r2SCAN meta-GGA gives rock-salt BaTe (Fm-3m) an energy of formation of -2.12 eV/atom. Experimentally, it has a formation enthalpy of -266 kJ/mol (NaCl type (B1), 298 K).

DFT (PBEsol) gives BaPb2As2 (P-3m1, No. 164) an energy of formation of -0.42 eV/atom.

DFT (PBEsol) gives TiTaW2 (P4/mmm, No. 123) an energy of formation of -0.01 eV/atom.

r2SCAN meta-GGA gives MgBe2P2 (P-3m1, No. 164) an energy of formation of -0.57 eV/atom.

MACE-MPA-0+D3(BJ) (machine-learned potential) gives TiO2(B) (C2/m) an energy of formation of -3.22 eV/atom. Experimentally, TiO2 (phase not stated) has a formation enthalpy of -944.7 kJ/mol (298 K).

optB88-vdW gives CsCl-type TaMo an energy of formation of -0.19 eV/atom.

DFT (PBEsol) predicts that HfVWC2 (R3m, No. 160) has an energy of formation of -0.48 eV/atom.

DFT (PBEsol) gives B2 RhMg an energy of formation of -0.38 eV/atom.

MACE-MPA-0 (machine-learned potential) gives VTiNbN3 (I4mm, No. 107) an energy of formation of -1.27 eV/atom.

DFT (PBEsol) gives C15 TaV2 (Fd-3m) an energy of formation of -0.11 eV/atom.

r2SCAN meta-GGA predicts that beta-Si3N4 (started as P63/m) has an energy of formation of -1.33 eV/atom. Measurements on Si3N4 (P63/m) find a formation enthalpy of -828 kJ/mol (powder, 298.15 K, fluorine combustion calorimetry).

revTPSS predicts that wurtzite MgSe has an energy of formation of -1.32 eV/atom. As measured, MgSe (Fm-3m) has a formation enthalpy of -293 kJ/mol, or -1.52 eV/atom (powder, tabulated experimental enthalpy).

r2SCAN meta-GGA gives TaHfCN (P4/mmm) an energy of formation of -1.27 eV/atom.

optB88-vdW gives HfZrC2 (P-6m2) an energy of formation of -0.83 eV/atom.

PET-OMat-S (machine-learned potential) gives Ni2AgIn (Fm-3m, No. 225) an energy of formation of 0.01 eV/atom.

MACE-MPA-0 (machine-learned potential) gives Ta2CSi (Pmm2, No. 25) an energy of formation of -0.18 eV/atom.

PET-MAD-S 1.6 (machine-learned potential) predicts that GaBP2 (P-4m2) has an energy of formation of -0.29 eV/atom.

PET-MAD-S 1.6 (machine-learned potential) predicts that NbAlC (P4/nmm) has an energy of formation of -0.36 eV/atom.

DFT (PBEsol) gives ordered PtTe0.25S0.75 (I-42m, No. 121) an energy of formation of -0.30 eV/atom.

DFT-LDA predicts that Cs4Cl3F (Pm-3m) has an energy of formation of -2.27 eV/atom.

r2SCAN meta-GGA predicts that L12 LaPd3 has an energy of formation of -0.83 eV/atom.

vdW-DF-cx predicts that pyrite FeS2 (Pa-3) (remark: doubtful: it includes the strain energy of another functional's geometry) has an energy of formation of -0.85 eV/atom. In the lab, it shows a formation enthalpy of -178.2 kJ/mol (pyrite, 298 K).

DFT (PBEsol) gives PdS (P4_2/mmc, No. 131) an energy of formation of -0.40 eV/atom. In experiments on PdS (tetragonal, P42/m), the formation enthalpy is -77 kJ/mol.

PBEsol+SOC gives antiperovskite Sc3InC (Pm-3m) an energy of formation of -0.73 eV/atom.

r2SCAN meta-GGA gives TiIrAl2 (I-4m2, No. 119) an energy of formation of -0.73 eV/atom.

DFT (PBEsol) predicts that ScAlN2 (R-3m) has an energy of formation of -1.67 eV/atom.

SevenNet-l3i5 (machine-learned potential) gives TiAlRu2 (P4/mmm, No. 123) an energy of formation of -0.77 eV/atom.

DFT (PBEsol) gives Cr3Sn (Pm-3n, No. 223) an energy of formation of 0.22 eV/atom.

MS2 predicts that ordered AlSb0.25As0.75 (P-43m, No. 215) (remark: doubtful: it includes the strain energy of another functional's geometry) has an energy of formation of -0.48 eV/atom.

PET-OMAD-S (machine-learned potential) predicts that TaTiRh6 (Fm-3m, No. 225) has an energy of formation of -0.64 eV/atom.

r2SCAN meta-GGA predicts that HfZrW2N4 (I-4m2) has an energy of formation of -0.85 eV/atom.

PET-OMAD-S (machine-learned potential) gives ZrRuNb2N4 (P-6m2) an energy of formation of -0.88 eV/atom.